Simulation summary

- FeNbO4 (P2/c): r2SCAN+U formation energy from the elements -2.45 eV/atom
- Ca2Au3In (R-3m): r2SCAN ρ 9.83 g/cm^3, cohesive energy 3.46 eV/atom, DOS at EF 0.49 per eV per atom
- AsPS4 (Cc): r2SCAN formation energy from the elements -0.20 eV/atom
- LaMn2Ge2 (I4/mmm): r2SCAN maximum local magnetic moment 3.70 μ_B, abs(P(EF)) 0.0 % [measured: ordered moment = 3 μB (for Mn, 2 K, neutron diffraction)]